DFT results

We ran PBEsol on tetragonal CrHfCN (P4/mmm, #123) and found that its B$_0$ is 252 GPa. In the lab, Fe (Im-3m) shows a bulk modulus of 168 GPa (293 K). When bcc iron (Im$\bar{3}$m, #229) is calculated with optB88-vdW, the B$_0$ is 204 GPa. When Hg2SSe (P-4m2) is calculated with Stillinger-Weber (force field), the B$_0$ is 59 GPa. We ran PBEsol on InNa2AgO2 (I4mm) and found that its B$_0$ is 40 GPa. We ran MACE-MPA-0 (machine-learned potential) on CsCNO (Pnma) and found that its B$_0$ is 14 GPa. Experiment gives Bi (I, R-3m) a bulk modulus of 31.5 GPa. When simple cubic bismuth is calculated with PBEsol, the B$_0$ is 54 GPa. We ran LDA on cubic Ca$_3$NSb (Pm$\bar{3}$m, #221) (using the Ca$_3$NBi cell parameters) and found that its B$_0$ is 62 GPa. When orthorhombic Sn$_4$SSe$_3$ (Pmmm, #47) is calculated with MACE-MPA-0 (machine-learned potential), the B$_0$ is 50 GPa. We ran PBE on orthorhombic tungsten titanium vanadium oxide (W$_2$TiVO$_8$) (Immm, #71) (remark: not the ground state) and found that its B$_0$ is 220 GPa. When Pb2CGe (Pmn21) is calculated with MACE-MPA-0 (machine-learned potential), the B$_0$ is 48 GPa. Experiment gives Ge (Fd-3m) a bulk modulus of 75 GPa (diamond, single crystal, adiabatic). We ran GFN1-xTB (tight binding) on Ge (germanium) and found that its B$_0$ is 69 GPa. We ran MACE-MPA-0 (machine-learned potential) on tetragonal SnSi$_2$Ge$_3$ (I$\bar{4}$m2, #119) and found that its B$_0$ is 64 GPa. We ran PBEsol on Y6InAlN8 (C2/m) and found that its B$_0$ is 176 GPa. We ran PET-OMat-S (machine-learned potential) on orthorhombic intermetallic MnFeCoNi$_9$ (Amm2, #38) and found that its B$_0$ is 177 GPa. When rhombohedral TiSiO$_4$ (titanium orthosilicate) (R$\bar{3}$m, #166) is calculated with SevenNet-l3i5 (machine-learned potential), the B$_0$ is 106 GPa. In experiments on MgTiO3 (R-3), the bulk modulus is 161 GPa (single crystal, high-pressure single-crystal X-ray diffraction). We ran r2SCAN+D3(BJ) on geikielite (MgTiO3) (R-3) and found that its B$_0$ is 184 GPa.